LiAuI4 (space group P21/c, monoclinic), 2D sheet, number of layers: 1 / PBEsol+D3 / IP: 6.0 eV
layered Li2MnO3 (space group C2/m) / r²SCAN / largest local spin magnetic moment μ_spin: 2.473 μB; vs lab value: ordered moment 2.29 μB (monoclinic layered honeycomb, single crystal, for Mn, 10 K, single-crystal neutron diffraction)